GaZnAgTe3 (Cm) by r2SCAN+rVV10 => ΔH_f -0.36 eV/atom
Ac5SiSe4 (I4/m) by r2SCAN+rVV10 => bulk elastic modulus 66 GPa
CaNiGe2 (Cmcm), (111) surface, no spin by DFT-r2SCAN => WF 4.13 eV
Pd4SiSb (Pnma) by DFT-r2SCAN => bulk elastic modulus 116 GPa
chromium diselenide (P-3m1) by DFT-r2SCAN => ΔH_f -0.64 eV/atom
tristrontium aluminate (I4/mmm) by QSGW with the vertex => quasiparticle band gap from QSGW including vertex corrections 5.50 eV, minimum direct band gap from QSGW with vertex corrections 5.77 eV; vs experiment: Sr3Al2O6 (Pa-3): band gap 6.3 eV
beta-strontium orthosilicate, neutral vacancy on the O sublattice (V_O), O-rich by DFT-r2SCAN => formation energy 6.06 eV
CuN3 (I41/amd) by r2SCAN+rVV10 => V/N 11.4 Å^3/atom
bismuth tantalate (Pnna) by evGW0 from r2SCAN => minimum vertical QP gap in eigenvalue-only self-consistent GW with fixed W (evGW0) 4.81 eV; vs experiment: BiTaO4 (P-1): band gap 2.77 eV (powder, UV-visible diffuse reflectance)
Ti5MgN6 (C2/m) by DFT-PBEsol => ΔH_f -1.78 eV/atom
CuBS2 (I-42d) by DFT-HSE06 => calculated E_g (direct) 2.74 eV, ρ_calc 4.06 g/cm³; vs experiment: optical gap 3.61 eV (at an unstated temperature, by diffuse reflectance, on a powder)
Al3PdHf2 (P6_3/mmc) by DFT-r2SCAN (remark: the magnetic order is undecided) => site magnetic moment (max.) 0.37 μ_B, magnetisation μ_0M 0.15 T, abs(P(E_F)) 13 %, energy of the lowest non-ferromagnetic order relative to the ferromagnetic state 3 meV per magnetic atom
NdNi2Si (Cmcm) by DFT-r2SCAN (remark: 4f levels left out) => calculated band gap 0.00 eV
RbMg(CO3)F (P-62m), (0001) surface by DFT-r2SCAN => ionization potential 5.20 eV
(10-11) Hf2LaN3 surface (P-3m1) by DFT-r2SCAN => E_surf 1.65 J m-2
HfPb2F8 (C2/m) by DFT-r2SCAN => ρ_calc 6.64 g/cm³, signed distance to the hull of all other phases (positive above) 36 meV atom⁻¹, cohesive energy 4.98 eV/atom
HfZnAl (Imma), (011) surface by DFT-PBEsol => E_surf 1.85 J m-2
InCuGeSe4 (I-4) by DD-r2SCANH with spin-orbit coupling => E_g^dir − E_g (DD-r2SCANH) 0.00 eV
Ga2Ca3Si3O12 garnet by r2SCAN+rVV10 => ρ_calc 4.17 g/cm³, signed distance to the hull of all other phases (positive above) -34 meV atom⁻¹, cohesive energy 6.13 eV/atom
V3K2O8 fresnoite by DFT-r2SCAN => bulk elastic modulus 42 GPa
SnCu5La (Pnma) by DFT-r2SCAN => bulk elastic modulus 107 GPa
(110) In5As3Se3 surface (Pmm2) by DFT-r2SCAN => adsorption energy of the undissociated H2 molecule with the r²SCAN meta-GGA -0.08 eV
In31CrP32 (Cmm2) by r2SCAN+rVV10 => site magnetic moment (max.) 2.76 μ_B, magnetisation μ_0M 0.02 T, energy of the lowest non-ferromagnetic order relative to the ferromagnetic state 3 meV per magnetic atom
orthorhombic barium digermanide by r2SCAN+rVV10 => ρ_calc 5.22 g/cm³, signed distance to the hull of all other phases (positive above) -48 meV atom⁻¹, cohesive energy 4.09 eV/atom; vs experiment: density 5.14 g/cm³ (orthorhombic BaSi2 type)